formula; symmetry; system; measured; functional; remark; result
LuNa3F6; R3; -; -; r²SCAN; without LO-TO splitting; highest-frequency Γ mode without LO–TO splitting 476 cm^-1
ZrPdSi; P-6m2; -; -; r²SCAN; -; E_form -0.9 eV atom⁻¹
NbSi2C3; P6_3mc; -; -; r²SCAN; -; calculated E_gap 0.0 eV
In2Al3P4As; R3m; -; -; GFN1-xTB (tight binding); without LO-TO splitting; highest-frequency Γ mode without LO–TO splitting 397 cm^-1
MnCoNiSn; F-43m; on the lattice of MnCoNiAl; unstrained MnCoNiSn (F-43m): saturation moment per atom 1.2 μB (5 K, magnetisation isotherm to 50 kOe); r²SCAN; -; total magnetic moment per atom 1.4 Bohr magnetons per atom
SnSi3; Imm2; -; -; r²SCAN; -; lowest optical-branch frequency at the BZ center (negative for an imaginary mode) 50.78 cm^-1
4H-SnS2; P6_3mc; +1.8% shear strain between [0001] and [1-100]; -; PBEsol+D3; -; "E_strained − E_unstrained 0.294 meV/atom; stress in shear 0.230 GPa"
Pt3RhHf2; P4mm; on the lattice of Hf2RhAu3; -; GGA-PBEsol; -; D(E) averaged from about 0.2 eV below to about 0.2 eV above EF 1.019 states/eV per atom
CuMo4; I4/m; -; -; PET-OMat-S (machine-learned potential); -; lowest optical-branch frequency at the BZ center (negative for an imaginary mode) 135.9 cm^-1
HfCu2Rb2S4; C222; -; -; GGA-PBEsol; without LO-TO splitting; highest-frequency Γ mode without LO–TO splitting 382 cm^-1
CuRhZrSc; F-43m; +1.5% biaxial strain in the (001) plane; -; PET-OMAD-S (machine-learned potential); -; cell volume per atom 17 Å3/atom
PdPt6Ti; P4/mmm; -; -; r²SCAN; -; "length of lattice vector a 5.557 Å; lattice parameter c 3.909 Å; volumetric mass density 18.23 g/cm³; average nearest-neighbour interatomic distance 2.748 Å; shortest center-to-vertex distance in the Ti coordination polyhedron 2.747 Å; d_max from Ti to its first coordination shell 2.779 Å"